Calculated properties

NiCuGe₃O₈ (space group Cm), -2.25% biaxial strain in the (100) plane, other dimensions held / hybrid DFT (HSE06) (remark: doubtful: two programs disagree under PBEsol) / calculated band gap Eg: 3.62 eV
Sn₂HfS₅Se (space group Cm), -1.5% uniaxial strain along [001] / evGW0@PBEsol / calculated band gap Eg: 1.44 eV
Cu₃Se₂ (space group R32) / N12 / calculated band gap Eg: 0.00 eV
Zn₄KP₃ (space group R-3m) / M06 / calculated band gap Eg: 1.81 eV
AuIn2 (space group I4/mcm) / PBEsol+SOC / calculated band gap Eg: 0.00 eV [experimental value: AuIn2 (Fm-3m): band gap = 0 eV (a metal, no gap)]
VZr₅N₆ (space group P-3m1) / hybrid DFT (HSE06) (remark: not the ground state; doubtful) / calculated band gap Eg: 0.00 eV
Co₄Nb₃TaGe₄ (space group P-43m) / OFR2 / calculated band gap Eg: 1.23 eV
Sr₄As₂N (space group I4/mmm), on the lattice of Sr4Au2N / hybrid DFT (HSE06) / calculated band gap Eg: 0.00 eV
CuPdLaY (space group F-43m) / hybrid DFT (HSE06) / calculated band gap Eg: 0.00 eV
SnPbGeSi (space group I212121) / MS1 / calculated band gap Eg: 0.00 eV
rutile MgF2 (space group P42/mnm), +4.5% shear strain between [001] and [110] / GW (G0W0 from PBE) / calculated band gap Eg: 11.35 eV [experimental value: unstrained MgF2 (P42/mnm): optical gap = 11.8 eV (single crystal)]
Ga₃NAs₂ (space group Imm2) / hybrid DFT (HSE06) / calculated band gap Eg: 0.00 eV
AlB₂P₂As (space group I-4m2), +2% biaxial strain in the (001) plane / HSEsol / calculated band gap Eg: 1.29 eV
stannite copper cadmium germanium selenide / HSE12 / calculated band gap Eg: 1.20 eV [experimental value: band gap = 1.2 eV (α, stannite type)]
PtV (space group P4/mmm), -2% uniaxial strain along [001] / PBEsol+D3(BJ)-ATM / calculated band gap Eg: 0.00 eV
iodine dioxide fluoride (space group Cc) / DD-r2SCANH / calculated band gap Eg: 4.53 eV
Zr2Pt2Se7Te (space group P3m1), +0.5% uniaxial strain along [1-100] / TM / calculated band gap Eg: 0.00 eV
Ca₂Li₂BrCl₅ (space group P1) / AM05 / calculated band gap Eg: 5.55 eV
Ge₅S₄Se (space group I4/mmm) / r2SCAN+SOC / calculated band gap Eg: 0.00 eV
Nb2Mo3N5 (space group P-6m2) / DFT-PBEsol / calculated band gap Eg: 0.00 eV
Pb₃SnHg₄S₄ (space group P3m1) / hybrid DFT (HSE06) / calculated band gap Eg: 0.33 eV
TaNO (space group I41md) / hybrid DFT (HSE06) / calculated band gap Eg: 2.60 eV [experimental value: TaNO (P21/c): band gap = 2.5 eV (approximate value)]
TlNaSe₂ (space group R3m) / hybrid DFT (HSE06) / calculated band gap Eg: 0.70 eV
AlGa₃As₂Sb₂ (space group Pmm2), -0.8% biaxial strain in the (100) plane / hybrid DFT (HSE06) / calculated band gap Eg: 0.82 eV
Al₂TeSe₄ (space group I4/m) / DD-RSH-CAM / calculated band gap Eg: 2.34 eV
Ru₄W₃Ta₂ (space group P-3m1), on the lattice of Ta2W3Mo4 / AM05 / calculated band gap Eg: 0.00 eV
RuMo₂ (space group I4/mmm) / HSEsol / calculated band gap Eg: 0.00 eV
Hg₂MgSSe₂ (space group Cmc2₁) / r2SCANh / calculated band gap Eg: 1.31 eV
SnSi₅ (space group P3m1), +3% biaxial strain in the (0001) plane, other dimensions held / WC (remark: doubtful: the gap is so narrow that the bands may be crossed or inverted) / calculated band gap Eg: 0.12 eV
PbZr₃Ba₄O₁₂ (space group Im-3m) / hybrid DFT (HSE06) / calculated band gap Eg: 3.99 eV
Be4SeO3 (space group P-43m) / DFT-PBEsol / calculated band gap Eg: 1.19 eV
La3Te2O (space group C2/m) / hybrid DFT (HSE06) / calculated band gap Eg: 0.00 eV